Simulation summary

At the MACE-MPA-0+D3(BJ) (machine-learned potential) level, monoclinic MgZnSn2O6 [No. 8] (remark: without LO-TO splitting) shows a maximum zone-center phonon frequency (no LO-TO splitting) of 647 cm-1. Measurements on MgSiO3 (R-3) find a highest zone-centre phonon of 802 cm⁻¹ (powder, 293 K, Raman spectroscopy). At the DFT-PBE level, LiNbO3-type magnesium metasilicate (remark: without LO-TO splitting) shows a maximum zone-center phonon frequency (no LO-TO splitting) of 809 cm-1. At the PET-OMAD-S (machine-learned potential) level, trigonal InBSb2 [No. 156] (remark: without LO-TO splitting) shows a maximum zone-center phonon frequency (no LO-TO splitting) of 501 cm-1. At the PET-MAD-S 1.6 (machine-learned potential) level, hexagonal TaSiC2 [No. 186] (remark: without LO-TO splitting) shows a maximum zone-center phonon frequency (no LO-TO splitting) of 780 cm-1.